We ran GGA-PBEsol on Cu2NF (I41/amd, tetragonal) and found that its E_form is -0.12 eV/atom.
We ran r2SCAN meta-GGA on BaAlInPo4 (P4222, tetragonal) and found that its E_form is -0.79 eV/atom.
We ran PET-OMAD-S (machine-learned potential) on Ga7P2As4Sb (R3m, rhombohedral) and found that its E_form is -0.29 eV/atom.
In experiments on BiSeI (Pnma), the formation enthalpy is -103 kJ/mol (at 298 K, by electromotive force measurements). We ran SevenNet-l3i5+D3(BJ) (machine-learned potential) on BiSeI (P21/m, monoclinic) and found that its E_form is -0.58 eV/atom.
When MgHfPtZn (P-42m, tetragonal) is calculated with r2SCAN meta-GGA, the E_form is -0.65 eV/atom.
We ran DFT-LDA on Fe2PdPtTe8 (C2/m, monoclinic) (remark: doubtful: it includes the strain energy of another functional's geometry) and found that its E_form is -0.28 eV/atom.
We ran r2SCAN meta-GGA on AgTaNbSb3 (I212121, orthorhombic) and found that its E_form is -0.05 eV/atom.
We ran GGA-PBEsol on Hf2ReRh (P4/mmm, tetragonal) and found that its E_form is -0.71 eV/atom.
We ran r2SCAN+rVV10 on Ca3Ni7SiGe (R-3m, rhombohedral) (R-3m ordering, 100% unlike pairs) and found that its E_form is -0.33 eV/atom.
When HfNbMo2N4 (P-3m1) (P-3m1 order with 0% unlike pairs) is calculated with PET-OMat-S (machine-learned potential), the E_form is -0.78 eV/atom.
When PtPdNiGa (Pmmm, orthorhombic) is calculated with OFR2, the E_form is -0.41 eV/atom.
We ran BEEF-vdW on Cd2Hg3Te5 (R3m) and found that its E_form is -0.20 eV/atom.